DFT results

- alpha-K2CO3 in P63/mmc: PBEsol mean electronic relative permittivity 2.283, long-wavelength refractive index (mean over directions) 1.511, birefringence (extraordinary less ordinary index) -0.141 [experiment: K2CO3 (phase not stated): refractive index 1.531 (anisotropic crystal)]
- AlBiO3 in R-3, -1.2% biaxial strain in the (0001) plane: PBE+D3(BJ) volume 13.9 Å³ per atom
- Ni2Pd2GeSi3 in Pm, with the lattice vectors of Pt2Pd2GeSi3: PBEsol density of states within about 0.2 eV of the Fermi level 0.338 states/eV per atom
- Ag2Se in Cmce: SevenNet-0 (machine-learned potential) shear modulus (Hill average) 7.59 GPa, Young's modulus (Hill average) 21.77 GPa, energy relative to the Cmcm structure 36.13 meV/atom, Poisson's ratio (Hill average) 0.434, longitudinal speed of sound in a polycrystal 2.928 km/s, transverse speed of sound in a polycrystal 0.999 km/s
- La3AlO6 in Pm: PBE0@PBE calculated band gap 5.43 eV
- InAlN2 in P3m1, biaxial ε∥ = +1%, (0001) plane: PBE calculated smallest direct gap 0.914 eV [experiment: Al0.5In0.5N (alloy, wurtzite, P63mc): optical gap 2.56 eV (film, sputtered on sapphire, degenerate n-type 10^20-10^21 cm-3, Burstein-Moss shifted)]
- zinc-blende InSb in F-43m: PW91 volume 36.5 Å³ per atom [experiment: volume 34.12 Å³/atom (diffraction)]
- YScAlN3 in Cm, [010] axis strained uniaxially by +3%: HSE06 calculated smallest direct gap 2.033 eV
- ScTaH2 in Pmmm, biaxial ε∥ = +1.5%, (001) plane: PBEsol lattice constant a 3.066 Å, lattice constant b 3.069 Å, lattice constant c 4.824 Å, density 8.339 g/cm³, mean distance to the nearest neighbour 1.930 Å, shortest distance from Ta to its first shell of neighbours 1.907 Å
- Ni3Fe in R-3m, biaxial ε∥ = -0.5%, (11-20) plane: PBEsol volume 10.5 Å³ per atom [experiment: unstrained Ni3Fe (Pm-3m): volume 11.14 Å³/atom (diffraction)]
- KGaSTe in R3m: revPBE+D3(BJ) mean electron effective mass 0.14 electron masses
- TiF2Br2 in Cmmm, biaxial ε∥ = +1.6%, (010) plane: LAK calculated band gap 0.91 eV